[PBEsol] Zn2Cd2Se3Te (C2): transverse elastic wave velocity in the polycrystal = 1.893 km/s, Debye temperature from elastic constants = 212.4 K
[BEEF-vdW] TaPt intermetallic (Cmcm), +3% equibiaxial strain in (010): density of states within about 0.2 eV of the Fermi energy = 0.935 states/eV per atom, Fermi-surface average of v_F = 3.145 10⁵ m/s, strain energy E_s = 28.50 meV atom⁻¹, mean in-plane normal stress in the tension-positive convention = 8.643 GPa
[rVV10] ZrTeHCl (R3m): electron effective mass = 0.92 m₀
[GW (G₀W₀@r2SCAN)] Ba2Sr2P2O (I4/mmm), -1% biaxial strain in the (001) plane: computed bandgap = 1.46 eV
[r²SCAN] high-pressure rhombohedral KO3Cl (remark: without LO-TO splitting): highest optical phonon frequency at Γ = 913 cm^-1 [expt.: KO3Cl (P21/m): highest zone-centre phonon 982 cm⁻¹ (Raman)]
[optB88-vdW] RuPtAl2 intermetallic (P4/mmm): density of states within about 0.4 eV of the Fermi energy = 0.208 states/eV per atom
[rev-vdW-DF2] Sc3CuNi2 intermetallic (P4/mmm): computed bandgap = 0.00 eV
[r²SCAN] ScBaO2F (P4/mmm): computed lowest direct bandgap = 3.992 eV
[HSE06] BaYF5 (barium yttrium fluoride) (P4/mmm), -2.25% equibiaxial strain in (001): computed bandgap = 8.66 eV
[PBEsol] LaSrAsS (R3m): atomic volume = 27.9 Å³ per atom
[PET-OMat-S (machine-learned potential)] WNbSbP (Imm2): E_f = -0.17 eV atom⁻¹
[PBEsol] ZnInGaGeN4 (Pm): atomic volume = 12.4 Å³ per atom
[PBEsol] Cd3Hg2STe4 (Imm2): minimum optical phonon frequency ω_min at the Γ point (imaginary modes negative) = 19.19 cm^-1, average κ_L at 300 K = 1.346 W m⁻¹ K⁻¹, κ_l,avg (300 K, no isotope scattering) = 1.354 W m⁻¹ K⁻¹
[PBEsol] SrMgZn2Ga2 intermetallic (P-3m1): E_f = -0.31 eV atom⁻¹
[HSE06] LuCaSeS (R3m): atomic volume = 22.4 Å³ per atom
[PBEsol] Ag3Cl2At (Imm2) (remark: doubtful: it relaxed to a cell whose proportions differ from the given one's by over 8%; without LO-TO splitting): highest optical phonon frequency at Γ = 194 cm^-1
[PET-OMat-S (machine-learned potential)] Y2ZrP3 (yttrium zirconium phosphide) (I4/mmm): minimum optical phonon frequency ω_min at the Γ point (imaginary modes negative) = 101.0 cm^-1
[WC] CdMgS2 (cadmium magnesium sulfide) (P4/mmm): minimum optical phonon frequency ω_min at the Γ point (imaginary modes negative) = 72.89 cm^-1
[PBEsol on HSE06 bands with spin–orbit coupling] ZrAuAl (F-43m): orientation-averaged electron mobility at 300 K = 467.0 cm²/Vs, average in-plane electron mobility at 300 K (strain plane) = 467.0 cm²/Vs, out-of-plane component of the electron mobility μ_n under in-plane strain (300 K) = 467.0 cm²/Vs, p-type carrier mobility at 300 K (orientational average) = 766.9 cm²/Vs, in-plane averaged hole mobility μ_h (strained plane, T = 300 K) = 766.9 cm²/Vs, μ_p normal to the strained plane at 300 K = 766.9 cm²/Vs
[HSE06] CuCdAlS3 (Cm), +1% biaxial strain in the (001) plane (remark: without LO-TO splitting): highest optical phonon frequency at Γ = 471 cm^-1
[SG4] zinc silicon arsenide (R3m), -2% equibiaxial strain in (11-20): density of states within about 0.2 eV of the Fermi energy = 0.145 states/eV per atom, strain energy E_s = 5.970 meV atom⁻¹, mean in-plane normal stress in the tension-positive convention = -2.173 GPa
[PBEsol] wurtzite-derived Mg2PN3, -0.5% uniaxial deformation along [001]: static dielectric constant ε_0 = 9.8
[PET-MAD-S 1.6 (machine-learned potential)] RhAgCu4 intermetallic (F-43m): polycrystalline longitudinal sound velocity = 4.761 km/s, transverse elastic wave velocity in the polycrystal = 2.441 km/s, Debye temperature from elastic constants = 348.1 K
[PET-OMat-S+D3(BJ) (machine-learned potential)] sulvanite copper niobium sulfide: average κ_L at 300 K = 6.606 W m⁻¹ K⁻¹, κ_l,avg (300 K, no isotope scattering) = 6.683 W m⁻¹ K⁻¹ [expt.: thermal conductivity 2.71 W/(m K) (polycrystal, 323 K, laser flash)]
[r²SCAN] AlN (Fm-3m), -0.8% uniaxial strain along [111]: length of lattice vector a = 4.025 Å, volumetric mass density = 4.176 g/cc, mean nearest-neighbour distance = 2.012 Å, minimum first-shell distance around Al = 2.012 Å, longest Al–neighbour distance in the first coordination sphere = 2.012 Å, mean lateral strain ε_lat = 0.055 % [expt.: unstrained AlN (hexagonal, P63mc): density 3.26 g/cm³ (theoretical); unstrained AlN (rocksalt, Fm-3m): a = 4.04 Å]
[PBEsol] rubidium magnesium chloride (Pm-3m), ε_biax = +1% in the (110) plane, all other strains zero (remark: without LO-TO splitting): highest optical phonon frequency at Γ = 265 cm^-1
[PET-MAD-S 1.6 (machine-learned potential)] NbNS (Immm): atomic volume = 14.4 Å³ per atom
[HSE06] AlIn3SbAs3 (Pm): E_f = -0.34 eV atom⁻¹
[r²SCAN] Cr8Al3B (chromium aluminum boride) (P422) (remark: without LO-TO splitting): highest optical phonon frequency at Γ = 651 cm^-1
[PET-OMat-S (machine-learned potential)] LuInW2O8 (lutetium indium tungsten oxide) (P-3m1) (remark: without LO-TO splitting): highest optical phonon frequency at Γ = 951 cm^-1
[PET-OMAD-S+D3(BJ) (machine-learned potential)] InAl4As2Sb3 (Cm), -2% uniaxial strain along [010]: atomic volume = 26.2 Å³ per atom
[PBEsol] monoclinic gallium(III) oxide, -1.5% equibiaxial strain in (001): minimum optical phonon frequency ω_min at the Γ point (imaginary modes negative) = 105.4 cm^-1, average κ_L at 300 K = 18.35 W m⁻¹ K⁻¹, κ_l,avg (300 K, no isotope scattering) = 18.55 W m⁻¹ K⁻¹ [expt.: unstrained Ga2O3 (β, C2/m): thermal conductivity 21 W/(m K)]